| crystal | symmetry | system | method | cell volume per atom [Å3/atom] | measured |
|---|---|---|---|---|---|
| Cs<sub>3</sub>PbO<sub>3</sub>I | P6<sub>3</sub>/m | - | r2SCAN | 34 | - |
| Sr<sub>4</sub>FeOSe<sub>4</sub> | R-3m | - | r2SCAN | 26 | - |
| NaLiWO4 | I212121 | - | r2SCAN | 13 | - |
| ordered Cs<sub>0.2</sub>K<sub>0.8</sub>Cl | Pmmn | - | r²SCAN+rVV10 | 32 | - |
| RhIrTe4 | Pmn21 | - | r2SCAN | 24 | - |
| perovskite YVO<sub>3</sub> | Pnma | - | r²SCAN+U | 11 | volume 11.14 Å³/atom (diffraction) |
| EuAg<sub>2</sub>Si<sub>2</sub> | I4/mmm | - | PBE | 20 | volume 19.37 Å³/atom (diffraction) |
| BaAu | Pm-3m | - | PBE | 32 | BaAu (Pnma): volume 32.83 Å³/atom (diffraction) |
| TiCo<sub>4</sub>P | R3m | - | PBE | 11 | - |
| K<sub>5</sub>Na<sub>7</sub>O<sub>6</sub> | P1 | spin-paired calculation | r2SCAN | 18 | - |
| Ca<sub>2</sub>Hg<sub>2</sub>FeO<sub>5</sub> | R-3m | - | PBEsol | 16 | - |
| rhombohedral Ba2AsBr | R-3m, no. 166 | - | PBE | 39 | - |